crystal	symmetry	case	experiment	method	remark	cell volume per atom [Å3/atom]
Sr2LaFe3O9 (strontium lanthanum iron oxide)	P-3m1	-	-	DFT (PBEsol)	-	11.0
Rb2LiAuH6 (rubidium lithium gold hydride)	I4/mmm	-0.5% strain applied along the [100] axis	-	r2SCAN meta-GGA	-	15.9
VNbGe2 (vanadium niobium germanide)	P-6m2	at 5 gigapascals	-	MACE-MPA-0 (machine-learned potential)	-	16.2
C10H6Se2	P-1	-	volume 12.25 Å³/atom (298 K, diffraction)	r2SCAN+D3(BJ)	doubtful: the cell isn't fully relaxed	11.6